Computed values

A substitutional Pb impurity at the Cu site (Pb_Cu) in BrCuH6N2 (C2/c) (1/4 substitution) was studied in PBEsol+D3(BJ), where its calculated widest gap near the Fermi level equals 1.179 eV and its calculated gap between filled and empty levels equals 0.150 eV.
kyanite (Al2O5Si) was studied in optB86b-vdW, where its calculated widest gap near the Fermi level equals 5.870 eV and its calculated gap between filled and empty levels equals 5.870 eV. Measurements on it find a band gap of 9.4 eV (kyanite, 300 K, normal-incidence specular reflectance).
BaCaHf2O6 (barium calcium hafnium oxide) (Imm2) was studied in DD-RSH-CAM, where its calculated widest gap near the Fermi level equals 6.976 eV and its calculated gap between filled and empty levels equals 6.976 eV.
A neutral vacant Cd site (Va_Cd) (next to 3 Se and 1 Te) in Cd4MgSe2Te3 (Cm) (30-atom simulation cell) was studied in HSE06 (remark: doubtful: the moment doesn't fit the electron count, so bands are partly filled on this k-mesh), where its calculated widest gap near the Fermi level equals 1.405 eV, its calculated gap between filled and empty levels equals 0.000 eV, its net spin moment of the cell equals 1 μB and its largest spin moment on one atom equals 0.321 μB.
Within DD-RSH-CAM, a neutral vacant In site (Va_In) (site 1 of 2) in NaScIn2Cl6 (sodium scandium indium chloride) (R3) (30-atom simulation cell) is found to have a calculated widest gap near the Fermi level of 2.454 eV, a calculated gap between filled and empty levels of 2.059 eV, a net spin moment of the cell of 1 μB and a largest spin moment on one atom of 0.487 μB.
Within r²SCAN+SOC, CdHg2Zn3Se6 (cadmium mercury zinc selenide) (Pmm2) is found to have a calculated widest gap near the Fermi level of 0.548 eV and a calculated gap between filled and empty levels of 0.548 eV.
Within HSE06, As substituting for Se in BeCu2SiSe4 (I-42m) (12.5% As) is found to have a calculated widest gap near the Fermi level of 0.893 eV and a calculated gap between filled and empty levels of 0.000 eV.
Within HSE06, a neutral vacant Te site (Va_Te) in K2NaLiTe2 (potassium sodium lithium telluride) (P-4m2) (24-atom simulation cell) is found to have a calculated widest gap near the Fermi level of 1.516 eV and a calculated gap between filled and empty levels of 1.035 eV.
HgS3TeZn3 (Cm) was studied in HSE06, where its calculated widest gap near the Fermi level equals 0.901 eV and its calculated gap between filled and empty levels equals 0.901 eV.
Within LDA, tellurobismuthite (dibismuth tritelluride) is found to have a calculated widest gap near the Fermi level of 0.386 eV and a calculated gap between filled and empty levels of 0.386 eV. When it is measured, the band gap is 0.17 eV (rhombohedral tetradymite).
A neutral Br-on-Cl antisite defect (Br_Cl) in Br2ClIn (C2) (32-atom simulation cell) was studied in HSE06+D3(BJ), where its calculated widest gap near the Fermi level equals 3.862 eV and its calculated gap between filled and empty levels equals 3.862 eV.
Within HSEsol, chalcopyrite CuInS2 (I-42d) is found to have a calculated widest gap near the Fermi level of 1.135 eV and a calculated gap between filled and empty levels of 1.135 eV. In experiments on it, the band gap is 1.53 eV (bulk).